Computed values

## LiGaS2 (lithium thiogallate) (space group I-42d, no. 122), fixed LiInS2 cell
QSGW results
calculated band gap: 4.81 eV
lab value: unstrained LiGaS2 (Pna21): band gap = 3.93 eV (300 K, optical absorption)

## LaNiPdAs2 (space group I-4m2), +1.5% biaxial strain in the (110) plane
rev-vdW-DF2 results
remark: without LO-TO splitting
highest zone-center phonon frequency: 225 cm-1